First-principles data

Crystal & Space group & System & Theory & Remark & Result & expt. \\
\hline
4H-ZnS & P6$_{3}$mc, no. 186 & partner: Ag(001) & DFT-r2SCAN & - & r²SCAN adhesion energy per unit area on silver (001) 0.39 J m-2; ratio of work of adhesion to work of cohesion for the interface with Ag(001) (DFT-r2SCAN) 0.20; interfacial energy with Ag(001) (r2SCAN) 1.13 J m-2 & - \\
CuAl (001)/cubic copper(I) iodide (110) & - & - & r2SCAN+rVV10 & this method failed a lab check: work of separation & W$_{sep}$ 1.23 J m-2 & - \\
ruthenium (0001)/potassium oxide (111) & - & - & r2SCAN+rVV10 & - & shortest distance across the interface 3.20 Å; interface dipole Δ 3.14 eV & - \\
2H-BaNiO3 & P63/mmc & - & DFT-r2SCAN & - & average volume per atom 13.2 Å³ per atom & volume 13.20 Å³/atom (diffraction) \\
YGe (001)/hexagonal gallium nitride (10-10) & - & - & r2SCAN+rVV10 & - & shortest distance across the interface 2.26 Å; interface dipole Δ -1.13 eV & - \\
calcium chloride (110) on an arsenic triselenide (010) substrate, lattice match 2 & - & - & r2SCAN+rVV10 with HSE06 band edges & - & band offset VBM(CaCl$_{2}$) − VBM(As$_{2}$Se$_{3}$) -2.84 eV; band offset CBM(CaCl$_{2}$) − CBM(As$_{2}$Se$_{3}$) 2.24 eV & - \\
BaCuAlSi$_{2}$S$_{7}$(01-12) surface & P3$_{1}$, no. 144 & - & DFT-r2SCAN & may be polar & surface formation energy 0.48 J m-2 & - \\
zinc selenide (100)/tetragonal zirconia (001) & - & - & r2SCAN+rVV10 & - & W$_{sep}$ 0.453 J m-2; shortest distance across the interface 2.02 Å; interface dipole Δ 0.726 eV & - \\